sX-LDA gives antifluorite Mg2Si ((111) in-plane biaxial strain of -1%) a calculated minimum vertical band gap of 2.058 eV. Measurements on unstrained Mg2Si (Fm-3m) find a smallest direct gap of 2.17 eV (roughly, at 77 K, by reflectivity). TASK predicts that CdZn3Te4 (Pmm2) has a calculated minimum vertical band gap of 2.320 eV.